Simulation summary

With r²SCAN+D3(BJ)-ATM, we obtain for Ti2Rh in I4/mmm (+0.5% biaxial strain in the (100) plane) a density of states within about 0.2 eV of the Fermi level of 0.431 states/eV per atom, a mean Fermi velocity of 4.349 10⁵ m/s, an energy relative to the unstrained cell of 0.778 meV/atom and a mean in-plane stress, positive in tension of 1.629 GPa. With GFN1-xTB (tight binding), we obtain for Ti6SeO5 in P-62m (-2% biaxial strain in the (10-10) plane) a volume of 11 Å³/atom. Calculations on Lu3AgO6 in P-1 with r²SCAN+rVV10 yield a formation energy of -3.0 eV/atom. Calculations on MgLaCu2 in R-3m with PBEsol (remark: doubtful) yield a Drude plasma energy (along c) of 3.263 eV. Calculations on CuAl2-type In2Cu in I4/mcm (+3% shear strain between [001] and [100]) with HSE06 yield a lowest optical phonon at the zone centre (negative if imaginary) of 68.05 cm⁻¹. Calculations on Rh3P2 in P-4m2 with r²SCAN yield a volume of 14 Å³/atom. Calculations on FeGeN2 in P63/mmc with HSE06 yield a density of states within about 0.2 eV of the Fermi level of 0.179 states/eV per atom, a spin polarisation near the Fermi level of -4.95 % and a largest spin moment on one atom of 2.037 μB. With MACE-MPA-0 (machine-learned potential), we obtain for V2MoCr in Fm-3m (+1.5% uniaxial strain along [110], other dimensions held) a lowest optical phonon at the zone centre (negative if imaginary) of 233.4 cm⁻¹. Calculations on NbSi3CGe3 in R3m with PBEsol yield a density of states within about 0.2 eV of the Fermi level of 0.391 states/eV per atom, a shear modulus (Hill average) of 37.67 GPa, a Young's modulus (Hill average) of 100.4 GPa, an elastic constant C11 of 173.1 GPa, an elastic constant C12 of 83.48 GPa and an elastic constant C13 of 54.35 GPa. Calculations on HfTa2Cu in P4/mmm with r²SCAN yield a density of states within about 0.4 eV of the Fermi level of 0.906 states/eV per atom and a highest zone-centre vibration of the computed cell of 191.3 cm⁻¹. Calculations on Li5GaO4 in P2/m with evGW0@r²SCAN yield a calculated smallest direct gap of 6.912 eV. Calculations on PdPtGe in P63mc with PET-OMat-S (machine-learned potential) yield a formation energy of -0.5 eV/atom. With PBEsol, we obtain for Cd2Mg5O7 in R3m a mean electron effective mass of 0.29 m_e. Calculations on RbAlF4 in P4/mmm with HSE06 yield a volume of 14 Å³/atom. As measured, RbAlF4 (P4/mmm) has a volume of 14.07 Å³/atom (diffraction). Calculations on Zn2Mg2SeTe3 in R3m (-1% uniaxial strain along [11-20]) with PBEsol yield a calculated smallest direct gap of 1.440 eV. Calculations on PtCuIn4 in I422 with r²SCAN (remark: doubtful) yield a density of states within about 0.2 eV of the Fermi level of 0.354 states/eV per atom. With PBEsol+DMFT, we obtain for Ti2Mo2C3 in C2/m (on the lattice of Ti2Cr2C3) a largest lasting moment of a d shell in the paramagnet of 0.071 μB, a largest instantaneous moment of a d shell of 1.710 μB and a mass enhancement of the quasiparticles of 1.082. Calculations on wolframite-type NiMoO4 in P2/c with MACE-MPA-0+D3(BJ) (machine-learned potential) (remark: not the ground state) yield a volume of 11 Å³/atom. Calculations on TaNb2N3 in Cm with HSE06 (remark: doubtful: it includes the strain energy of another functional's geometry) yield a formation energy of -1.3 eV/atom. With rMS-RPBEl, we obtain for YNi2SiP in Fmm2 a density of states within about 0.4 eV of the Fermi level of 0.471 states/eV per atom. Calculations on Co2FeSi in Fm-3m (-1.2% uniaxial strain along [001]) with r²SCAN yield a volume of 11 Å³/atom. With HSE06, we obtain for LaAuZnP2 in P3m1 (remark: without LO-TO splitting) a highest zone-center phonon frequency of 286 cm-1. With PBEsol+D3, we obtain for LaAu2ZnAl in I-4m2 a density of states within about 0.2 eV of the Fermi level of 0.675 states/eV per atom. Calculations on Ca2La4CoNi3 in Cm (+1% biaxial strain in the (001) plane) with HSE06 yield a density of states within about 0.2 eV of the Fermi level of 0.680 states/eV per atom, an energy relative to the unstrained cell of 1.380 meV/atom and a mean in-plane stress, positive in tension of 0.788 GPa. Calculations on Au2HgGeTe4 in I-42m (-0.5% uniaxial strain along [100]) with PET-MAD-S 1.6 (machine-learned potential) (remark: without LO-TO splitting) yield a highest zone-center phonon frequency of 201 cm-1. With r²SCAN+D3(BJ)-ATM, we obtain for Ba2ScAuO4 in P4/mmm (on the lattice of Ba2ScAgO4) (remark: without LO-TO splitting) a highest zone-center phonon frequency of 664 cm-1. Calculations on TiSiC2 in P-4m2 (-2% uniaxial strain along [001]) with HSE12s yield a calculated smallest direct gap of 1.135 eV. With HSE06, we obtain for Cd2SeTe in I-42d (at 1 GPa) a lattice constant a of 6.309 Å, a lattice constant c of 12.60 Å, a density of 5.714 g/cm³, a mean distance to the nearest neighbour of 2.693 Å, a shortest distance from Te to its first shell of neighbours of 2.811 Å and a longest distance from Te to its first shell of neighbours of 2.811 Å. Calculations on KLuO2 in R-3m with B3LYP yield a lowest optical phonon at the zone centre (negative if imaginary) of 97.68 cm⁻¹. With PBEsol, we obtain for TaCu3 in I4/mmm (on the lattice of TaNi3) (remark: without LO-TO splitting) a highest zone-center phonon frequency of 269 cm-1. Calculations on CsRbCaBrI3 in Imm2 with HSE06 yield a volume of 48 Å³/atom. Calculations on Hg2Zn2SSe3 in R3m with optPBE-vdW yield a lowest optical phonon at the zone centre (negative if imaginary) of 14.60 cm⁻¹.